Formula	Space group	System	Method	Average volume per atom [Å^3/atom]	observed
ZrPtPd$_2$	Cmcm	-	MACE-MPA-0 (machine-learned potential)	16.6	-
Ca$_4$Au$_4$BiSb$_3$	P$\bar{4}$3m	-	DFT-PBEsol	25.5	-
MgCd2HgS4	I-42m	+1% biaxial strain in the (001) plane	DFT-PBEsol	24.4	-
ordered In$_{0.4}$Ga$_{0.2}$Al$_{0.4}$Sb	Imm2	-	DFT (LDA)	30.5	-
GeTiO$_4$	Cc	-1% biaxial strain parallel to (100)	DFT-HSE06	21.1	-
ordered Cd$_{0.25}$Hg$_{0.75}$F$_2$	Pm	-	r2SCAN+SOC	12.7	-
ferruccite (NaBF$_4$)	Cmcm	at 1.5 GPa	DFT-r2SCAN	11.1	NaBF4 (Cmcm) at ambient pressure: volume 12.11 Å³/atom (diffraction)
Pb$_5$SnS$_5$Se	P3m1	+1.2% biaxial strain parallel to (0001)	DFT-PBEsol	26.1	-
ordered Si$_{0.5}$Sn$_{0.5}$	P6$_3$mc	+2% biaxial strain parallel to (0001)	DFT-PBEsol	27.7	-
Ni$_3$Ga$_2$Al	P4/mmm	-	SCAN	11.7	-
TaRh$_2$Cu	Pmmm	-	MACE-MPA-0 (machine-learned potential)	14.6	-
VAs$_2$	P6$_4$22	-	DFT-r2SCAN	15.4	-